Calculated properties

Crystal; Symmetry; System; Method; Result; experiment
tetragonal HfV2WO10; P4, no. 75; at 10 GPa; r²SCAN; "photon energy at which the absorption coefficient reaches 10 μm⁻¹ 3.433 eV; refractive index at a wavelength of 589 nm 2.722; k at 589 nm 0.071; refractive index at a wavelength of 193 nm 1.948"; -
CuAu-ordered copper indium sulfide; P-4m2, no. 115; -0.8% biaxial strain in the (001) plane; HSE06; "photon energy at which the absorption coefficient reaches 10 μm⁻¹ 2.934 eV; reflectivity R(λ = 589 nm) 19.95 %; refractive index at a wavelength of 589 nm 2.603; k at 589 nm 0.161; refractive index at a wavelength of 193 nm 2.425; k at 193 nm 1.380"; unstrained CuInS2 (chalcopyrite, I-42d): refractive index 2.6
monoclinic Ca3MgZn2N2P2; Pm, no. 6; -; DD-r²SCANH; "photon energy at which the absorption coefficient reaches 10 μm⁻¹ 3.004 eV; reflectivity R(λ = 589 nm) 25.36 %; refractive index at a wavelength of 589 nm 3.029; k at 589 nm 0.015; refractive index at a wavelength of 193 nm 1.810; k at 193 nm 1.869"; -
Ruddlesden-Popper barium orthostannate; I4/mmm, no. 139; +1% uniaxial strain along [110]; PBEsol; "photon energy at which the absorption coefficient reaches 10 μm⁻¹ 3.971 eV; reflectivity R(λ = 589 nm) 14.34 %; refractive index at a wavelength of 589 nm 2.219; k at 589 nm 0.000; refractive index at a wavelength of 193 nm 2.288; k at 193 nm 1.070"; -
chalcopyrite copper gallium diselenide; I-42d, no. 122; +1.6% biaxial strain in the (110) plane, other dimensions held; PBEsol; "photon energy at which the absorption coefficient reaches 10 μm⁻¹ 1.381 eV; reflectivity R(λ = 589 nm) 32.83 %; refractive index at a wavelength of 589 nm 3.036; k at 589 nm 1.338; refractive index at a wavelength of 193 nm 2.010; k at 193 nm 2.159"; unstrained CuGaSe2 (chalcopyrite, I-42d): refractive index 2.72
cubic magnesium germanide; -; +2% uniaxial strain along [001]; PBEsol; "photon energy at which the absorption coefficient reaches 10 μm⁻¹ 1.636 eV; reflectivity R(λ = 589 nm) 52.70 %; refractive index at a wavelength of 589 nm 5.898; k at 589 nm 1.516; refractive index at a wavelength of 193 nm 0.408; k at 193 nm 2.087"; unstrained Mg2Ge (Fm-3m): refractive index 3.73
orthorhombic Sr3ZnO4; Amm2, no. 38; on the lattice of Ba3ZnO4; HSE06; "photon energy at which the absorption coefficient reaches 10 μm⁻¹ 3.977 eV; reflectivity R(λ = 589 nm) 7.872 %; refractive index at a wavelength of 589 nm 1.780; k at 589 nm 0.000; refractive index at a wavelength of 193 nm 2.011; k at 193 nm 0.502"; -
HF3; P21/m; -; HSE06+D3(BJ); "photon energy at which the absorption coefficient reaches 10 μm⁻¹ 6.186 eV; reflectivity R(λ = 589 nm) 2.146 %; refractive index at a wavelength of 589 nm 1.343; k at 589 nm 0.000; refractive index at a wavelength of 193 nm 1.585; k at 193 nm 0.326"; -
tetragonal Ba2HfGeO6; P4/mmm, no. 123; -; PBEsol; "photon energy at which the absorption coefficient reaches 10 μm⁻¹ 4.239 eV; reflectivity R(λ = 589 nm) 15.48 %; refractive index at a wavelength of 589 nm 2.297; k at 589 nm 0.000; refractive index at a wavelength of 193 nm 2.270; k at 193 nm 1.208"; -
rhombohedral KTlCa2Br6; R3, no. 146; -; sX-LDA; "photon energy at which the absorption coefficient reaches 10 μm⁻¹ 5.087 eV; reflectivity R(λ = 589 nm) 8.968 %; refractive index at a wavelength of 589 nm 1.855; k at 589 nm 0.000; refractive index at a wavelength of 193 nm 2.153; k at 193 nm 1.154"; -
orthorhombic CdHg2Zn3Se6; Pmm2, no. 25; -; SCAN+rVV10; "photon energy at which the absorption coefficient reaches 10 μm⁻¹ 2.069 eV; reflectivity R(λ = 589 nm) 29.85 %; refractive index at a wavelength of 589 nm 3.315; k at 589 nm 0.533; refractive index at a wavelength of 193 nm 1.805; k at 193 nm 1.658"; -
orthorhombic CuGaSnSe4; Imma, no. 74; on the lattice of CuAlSnSe4; HSE06; "photon energy at which the absorption coefficient reaches 10 μm⁻¹ 1.671 eV; reflectivity R(λ = 589 nm) 31.30 %; refractive index at a wavelength of 589 nm 3.331; k at 589 nm 0.797; refractive index at a wavelength of 193 nm 2.158; k at 193 nm 2.427"; -
alpha-strontium aluminate; -; -1.5% biaxial strain in the (010) plane; TM; "photon energy at which the absorption coefficient reaches 10 μm⁻¹ 5.692 eV; reflectivity R(λ = 589 nm) 7.446 %; refractive index at a wavelength of 589 nm 1.750; k at 589 nm 0.000; refractive index at a wavelength of 193 nm 2.149; k at 193 nm 0.271"; unstrained SrAl2O4 (P21): refractive index 1.649 (at 589 nm, least principal value)
stannite copper zinc germanium sulfide; I-42m, no. 121; +3% shear strain between [001] and [100]; SOGGA; "photon energy at which the absorption coefficient reaches 10 μm⁻¹ 1.573 eV; reflectivity R(λ = 589 nm) 27.15 %; refractive index at a wavelength of 589 nm 3.002; k at 589 nm 0.683; refractive index at a wavelength of 193 nm 2.455; k at 193 nm 1.986"; unstrained Cu2ZnGeS4 (phase not stated): refractive index 2.65 (at 886 nm, at photon energy 1.4 eV)
Ca2HgSn; Fm-3m; -; HSE06; "photon energy at which the absorption coefficient reaches 10 μm⁻¹ 0.422 eV; reflectivity R(λ = 589 nm) 66.88 %; refractive index at a wavelength of 589 nm 1.929; k at 589 nm 3.837; refractive index at a wavelength of 193 nm 0.718; k at 193 nm 1.641"; -
rhombohedral CO2 (carbon dioxide); R-3m, no. 166; at 1 GPa; HSE06+D3; "photon energy at which the absorption coefficient reaches 10 μm⁻¹ 9.917 eV; reflectivity R(λ = 589 nm) 3.749 %; refractive index at a wavelength of 589 nm 1.480; k at 589 nm 0.000; refractive index at a wavelength of 193 nm 1.604; k at 193 nm 0.000"; CO2 (solid, Pa-3) at ambient pressure: refractive index 1.41 (at 589 nm)
B20 RuGe; -; -; TASK; "photon energy at which the absorption coefficient reaches 10 μm⁻¹ 0.404 eV; reflectivity R(λ = 589 nm) 49.71 %; refractive index at a wavelength of 589 nm 4.894; k at 589 nm 2.047; refractive index at a wavelength of 193 nm 2.671; k at 193 nm 2.544"; -
cadmium germanium phosphide chalcopyrite; -; +2.4% biaxial strain in the (110) plane, other dimensions held; HSE06; "photon energy at which the absorption coefficient reaches 10 μm⁻¹ 2.439 eV; reflectivity R(λ = 589 nm) 32.16 %; refractive index at a wavelength of 589 nm 3.607; k at 589 nm 0.207; refractive index at a wavelength of 193 nm 1.908; k at 193 nm 2.449"; unstrained CdGeP2 (chalcopyrite, I-42d): refractive index 3.15 (at 10600 nm)
ilmenite-type calcium stannate; -; -; PBEsol; "photon energy at which the absorption coefficient reaches 10 μm⁻¹ 4.046 eV; reflectivity R(λ = 589 nm) 12.26 %; refractive index at a wavelength of 589 nm 2.078; k at 589 nm 0.000; refractive index at a wavelength of 193 nm 2.429; k at 193 nm 0.534"; -
monoclinic Sr4CaSnS6; C2/m, no. 12; -; PBEsol; "photon energy at which the absorption coefficient reaches 10 μm⁻¹ 2.964 eV; reflectivity R(λ = 589 nm) 23.14 %; refractive index at a wavelength of 589 nm 2.854; k at 589 nm 0.003; refractive index at a wavelength of 193 nm 1.877; k at 193 nm 1.542"; -
orthorhombic SO2 (sulfur dioxide); Aea2, no. 41; +0.8% uniaxial strain along [100]; B1WC; "photon energy at which the absorption coefficient reaches 10 μm⁻¹ 5.203 eV; reflectivity R(λ = 589 nm) 6.218 %; refractive index at a wavelength of 589 nm 1.664; k at 589 nm 0.000; refractive index at a wavelength of 193 nm 2.239; k at 193 nm 0.543"; SO2 (Aea2): refractive index 1.48 (film, at 670 nm, 85 K, two-angle laser interferometry)
monoclinic Sb4S2Se3Te; Pm, no. 6; -; r²SCAN+D3(BJ); "photon energy at which the absorption coefficient reaches 10 μm⁻¹ 1.267 eV; reflectivity R(λ = 589 nm) 55.70 %; refractive index at a wavelength of 589 nm 5.232; k at 589 nm 2.899; k at 193 nm 1.766"; -
tetragonal H4Pb2CuO4Br2; P4mm, no. 99; -; HSE06; "photon energy at which the absorption coefficient reaches 10 μm⁻¹ 5.913 eV; reflectivity R(λ = 589 nm) 9.412 %; refractive index at a wavelength of 589 nm 1.885; k at 589 nm 0.000; refractive index at a wavelength of 193 nm 2.393; k at 193 nm 0.150"; -
tetragonal MgC2 (magnesium acetylide); P4_2/mnm, no. 136; -; r²SCAN; "photon energy at which the absorption coefficient reaches 10 μm⁻¹ 4.986 eV; reflectivity R(λ = 589 nm) 13.38 %; refractive index at a wavelength of 589 nm 2.153; k at 589 nm 0.000; refractive index at a wavelength of 193 nm 2.927; k at 193 nm 1.897"; -